Computed values

intermetallic Pt3Mg (I4/mmm, No. 139) was studied in PBEsol, where its volume equals 15.1 Å³ per atom. In the lab, Pt3Mg (P4/mmm) shows a volume of 14.00 Å³/atom (diffraction).

Within PBEsol, the rubidium magnesium iridium chloride RbMgIrCl6 (P312, No. 149) is found to have a volume of 27.7 Å³ per atom.

Li2CdSTe (P3m1, No. 156) ((0001) biaxial strain, ε = +4.5%) was studied in r2SCAN, where its volume equals 23.9 Å³ per atom.

Within AM05, silver aluminum sulfide (R3m, No. 160) is found to have a volume of 18.2 Å³ per atom. In experiments on AgAlS2 (P3m1), the volume is 18.14 Å³/atom (diffraction).

LiFeSe2 (I41/amd) was studied in PBEsol, where its volume equals 16.9 Å³ per atom.

ZnGaSiN3 (Cc) was studied in r2SCAN, where its volume equals 10.7 Å³ per atom.

the magnesium lead selenide MgPb5Se6 (R32, No. 155) was studied in PBEsol, where its volume equals 33.0 Å³ per atom.

SrP (Fm-3m) was studied in r2SCAN, where its volume equals 29.9 Å³ per atom. In experiments on SrP (P-62m), the volume is 28.14 Å³/atom (diffraction).

Cd5ZnS4Te2 (P3m1, No. 156) was studied in PBEsol, where its volume equals 26.7 Å³ per atom.

intermetallic Ti2NbCo8Al (Fmmm, No. 69) ((001) biaxial strain, ε = -1%) was studied in r2SCAN, where its volume equals 11.6 Å³ per atom.

Within GFN1-xTB (tight binding), intermetallic Ru9Ni (P-6m2, No. 187) is found to have a volume of 14.0 Å³ per atom.

Mg3Y3PtCoAl (P-6, No. 174) was studied in PBEsol, where its volume equals 21.1 Å³ per atom.

Co2TaAl (P4/mmm) was studied in PBEsol, where its volume equals 12.5 Å³ per atom.

Within r2SCAN, intermetallic Ag4Sn (C2/m, No. 12) is found to have a volume of 18.5 Å³ per atom.

intermetallic EuMg5 (Cmmm, No. 65) was studied in PBEsol (remark: not the ground state), where its volume equals 25.0 Å³ per atom. In experiments on EuMg5 (P63/mmc), the volume is 28.07 Å³/atom (diffraction).

Within r2SCAN+D3(BJ), C5H3BrN2Se2 (P1, No. 1) (under 4 GPa) is found to have a volume of 12.4 Å³ per atom.

Within rSCAN, In2Al4As5Sb (P3m1, No. 156) ((0001) biaxial strain, ε = +1%) is found to have a volume of 26.1 Å³ per atom.

Within vdW-DF3-opt2, W2Ru5Ir (Amm2) is found to have a volume of 14.1 Å³ per atom.

intermetallic Nb5Ni2 (I4/mmm, No. 139) (under 8 GPa) was studied in r2SCAN, where its volume equals 15.3 Å³ per atom.

Within PET-OMat-S (machine-learned potential), intermetallic RuFe3Al4 (P4/mmm, No. 123) is found to have a volume of 12.4 Å³ per atom.

Within PET-OMat-S (machine-learned potential), Pb2ZnSTe2 (I4/mmm) (at 4.5 GPa) is found to have a volume of 28.2 Å³ per atom.

ordered Ge0.2Si0.8C (P3m1, No. 156) was studied in r2SCAN, where its volume equals 10.6 Å³ per atom.

Within HSE06, the calcium lead telluride CaPb2Te3 (C2/c, No. 15) is found to have a volume of 34.1 Å³ per atom.

C15H30InN3O3S3 (P-1, No. 2) (under 1.5 GPa) was studied in HSE06+D3 (remark: doubtful: the cell isn't fully relaxed), where its volume equals 9.0 Å³ per atom.